First-principles data

Formula  Space group  Case  experiment  Method  Remark  Result
RbOsF6  R-3m  on the lattice of CsOsF6  -  DFT (r2SCAN)  -  maximum site-projected spin moment 1.680 μB
AlMnAgTe₃  P1, triclinic  -  -  DFT (r2SCAN)  -  maximum site-projected spin moment 4.460 μB; hole eff. mass (directional harmonic avg.) 0.748 m_e
FeCu₂I₄  I4̄2m, tetragonal  -  -  hybrid DFT (HSE06)  -  maximum site-projected spin moment 3.645 μB
Pd₇Co  Fm3̄m, cubic  -  -  PBEsol+SOC  -  maximum site-projected spin moment 2.111 μB; maximum absolute local orbital moment 0.149 μB
SnCoAg₂  P6₃/mmc, hexagonal  -  -  mTASK  doubtful  maximum site-projected spin moment 1.762 μB
Cs2PuCl6  P-3m1  -  -  LDA+U  -  maximum site-projected spin moment 4.001 μB
ilmenite-type TiNiO₃  -  uniaxial [11̄00] strain of +1.5%  unstrained TiNiO3 (R-3): ordered moment 2.25 μB (powder, for Ni, neutron diffraction)  DFT (LDA)  not the ground state  maximum site-projected spin moment 1.496 μB
Ni₂SiO₄  Fd3̄m, cubic  under biaxial strain of +0.8% in the (110) plane  unstrained Ni2SiO4 (Pnma): ordered moment 2.03 μB (for Ni, 2 K, neutron powder diffraction)  optB88-vdW  -  maximum site-projected spin moment 1.561 μB
VZrSi₂O₇  C2, monoclinic  -  -  DFT (LDA)  -  maximum site-projected spin moment 2.514 μB
CrNiF₆  R3̄, rhombohedral  -  -  r2SCAN+SOC  -  maximum site-projected spin moment 1.938 μB; maximum absolute local orbital moment 0.089 μB
CrSbF6  R-3  on the lattice of MoSbF6  -  r2SCAN+rVV10  -  maximum site-projected spin moment 2.571 μB
Ce₂O₂S  P3̄m1, trigonal  fixed Sm₂O₂S cell  -  hybrid DFT (HSE06)  -  maximum site-projected spin moment 0.893 μB